Crystal & Symmetry & System & measured & Theory & Remark & Result \\
\hline
RuCo2Ni2 & R-3m & -0.8% biaxial strain in the (0001) plane & - & DFT (r2SCAN) & - & net magnetization 1.03 Bohr magnetons per atom \\
AuVO3 & R-3 & - & - & hybrid DFT (HSE06) & - & mass per unit volume 7.994 g/cm³; mean NN distance 1.858 Å; lattice constant a 4.961 Å; lattice constant c 17.30 Å; mean bond length at the Au site for 6-fold coordination 2.537 Å \\
AlBN2 & P3m1 & +0.5% biaxial strain in the (0001) plane & - & DFT (LDA) & - & strain energy 0.729 meV/atom; average in-plane stress (σ_xx + σ_yy)/2 (tensile > 0) 2.894 GPa \\
LiCaTeI & R3m, rhombohedral & - & - & DFT (PBEsol) & - & E_form -1.31 eV/atom \\
cinnabar-type mercury selenide & - & +3% (112̄0) biaxial strain, out-of-plane dimension fixed & unstrained HgSe (F-43m): highest zone-centre phonon 133 cm⁻¹ (90 K, Raman scattering) & DFT (LDA) & without LO-TO splitting & ω_max(Γ) 210 cm^-1 \\
monoclinic zinc tungstate & - & -2% [010] uniaxial strain & - & hybrid DFT (HSE06) & - & longest O bond length in the first coordination shell 2.124 Å; mean transverse strain ε_trans 0.564 % \\
cadmium tin selenide Cd₃SnSe₄ & I4̄2m, tetragonal & +2% [100] uniaxial strain & - & MACE-MPA-0 (machine-learned potential) & - & strain energy 0.538 meV/atom; uniaxial stress σ (positive in tension) 0.280 GPa \\
ordered Sc₀.₆₂₅Al₀.₃₇₅N & Pmmm, orthorhombic & - & - & DFT (r2SCAN) & - & m_h* (harmonic average over directions) 0.351 mₑ \\
Sr₂ZnO₂Br₂ & C2/m, monoclinic & - & - & MACE-MPA-0 (machine-learned potential) & - & lowest zone-center optical phonon frequency (negative if imaginary) 51.55 cm^-1 \\
L10 VPt & - & +2% [001] uniaxial strain & - & MEAM (force field) & - & strain energy 7.353 meV/atom; uniaxial stress σ (positive in tension) 7.047 GPa \\
yttrium nitride Y₂N & P3̄m1, trigonal & - & - & hybrid DFT (HSE06) & - & mean density of states in a window of roughly ±0.2 eV centred on E_F 0.817 states/eV per atom; mean Fermi velocity ⟨v_F⟩ 3.065 10⁵ m/s \\
Ti₄GaC₂Se & P6̄m2, hexagonal & - & - & DFT (PBEsol) & - & cell volume per atom 13.2 Å³ per atom \\
Pb₃CdS₂Se₂ & R3m, rhombohedral & sheared by +1.2% between the [112̄0] and [11̄00] axes & - & DFT (r2SCAN) & - & strain energy 0.229 meV/atom; shearing stress (τ) 0.233 GPa \\
chalcopyrite MgSnAs2 & I-42d & - & - & DFT (r2SCAN) & - & incompressibility 54 GPa \\
Ca₂Mg₂Se₃S & Amm2, orthorhombic & - & - & hybrid DFT (HSE06) & doubtful: the cell and its end members may not have kept one structure & energy of mixing ΔE_mix (reference states: CaMgS₂ and CaMgSe₂, both in space group Cmcm) 5.422 meV/atom \\
Ca2SnPb3Te6 & C2 & - & - & DFT (r2SCAN) & - & m_h* (harmonic average over directions) 0.156 mₑ; energy of mixing ΔE_mix (reference states: CaPb₂Te₃ and CaSn₂Te₃, both in space group Immm) 1.247 meV/atom \\